## β-Si3N4 [P63/m, hexagonal], (0001) biaxial strain, ε = +2.4%
LDA results
cell volume per atom: 10.7 A^3/atom
measured: unstrained Si3N4 (P63/m): volume 10.40 Å³/atom (295 K, diffraction)

## ordered Ge0.5Sn0.5S1.5Se0.5 [P3m1, trigonal], (0001) biaxial strain, ε = -4.5%
r2SCAN+D3(BJ) results
cell volume per atom: 20.7 A^3/atom

## Ta6NbC7 [R-3m, rhombohedral], under 6 GPa pressure
MACE-MPA-0 (machine-learned potential) results
cell volume per atom: 11.0 A^3/atom

## KBiTe2 [R-3m, rhombohedral]
PW91 results
cell volume per atom: 37.8 A^3/atom

## Li2PBiO6 [R3, rhombohedral]
PET-OMAD-S+D3(BJ) (machine-learned potential) results
cell volume per atom: 9.9 A^3/atom

## Sr2MnReSb4 [I-4m2]
PBE results
cell volume per atom: 26.9 A^3/atom

## YScLa2O6 [P21/c, monoclinic]
MACE-MPA-0 (machine-learned potential) results
cell volume per atom: 14.5 A^3/atom

## ordered Sb0.5P1.5In [P-6m2, hexagonal]
PBE results
cell volume per atom: 22.0 A^3/atom

## ilmenite-type MnSnO3 [R-3]
PBE results
cell volume per atom: 12.6 A^3/atom
measured: volume 12.02 Å³/atom (diffraction)

## ordered In0.5Al0.5P0.5Sb0.5 [P3m1, trigonal]
PBE results
cell volume per atom: 28.0 A^3/atom

## NbSi7C8 [P3m1, trigonal]
SevenNet-l3i5 (machine-learned potential) results
cell volume per atom: 10.9 A^3/atom

## rocksalt YS
LDA results
cell volume per atom: 19.8 A^3/atom
measured: volume 20.65 Å³/atom (diffraction)

## Ti4C3N [R-3m, rhombohedral], (0001) biaxial strain, ε = -1%
CHGNet 0.3.0 (machine-learned potential) results
cell volume per atom: 9.9 A^3/atom

## LiCoF4 [P21/c, monoclinic], +1% strain applied along the [010] axis
SevenNet-l3i5 (machine-learned potential) results
cell volume per atom: 11.4 A^3/atom
measured: unstrained LiCoF4 (P21/c): volume 10.65 Å³/atom (diffraction)

## MgAg2 [Cmcm, orthorhombic]
WC results
remark: doubtful: it relaxed to a cell whose proportions differ from the given one's by over 8%
cell volume per atom: 17.3 A^3/atom

## skutterudite EuOs4Sb12, +3% strain applied along the [111] axis
PBE results
cell volume per atom: 25.0 A^3/atom